DFT results

r2SCAN+rVV10 run on β-gallium(II) sulfide (#194) finished: aa component of the lattice thermal conductivity tensor at 300 K (BTE with r2SCAN force constants) = 40.82 W/m·K, BTE-calculated b-direction phonon thermal conductivity κph at 300 K in r2SCAN = 40.82 W/m·K, c-axis phonon thermal conductivity κph at T = 300 K (Boltzmann transport equation, r²SCAN meta-GGA) = 3.07 W/m·K, r2SCAN BTE mean free path Λ50 at 50% thermal conductivity accumulation at 300 K = 144.9 nm, κL (avg., isotopically pure, 300 K, r2SCAN-BTE) = 30.29 W/m·K, proportion of heat-carrying phonon scattering due to four-phonon interactions in an r2SCAN BTE calculation at 300 K = 10.7 %; vs experimental value: thermal conductivity = 10 W/(m K) (single crystal, in the basal plane, 295 K, steady-state heat flow)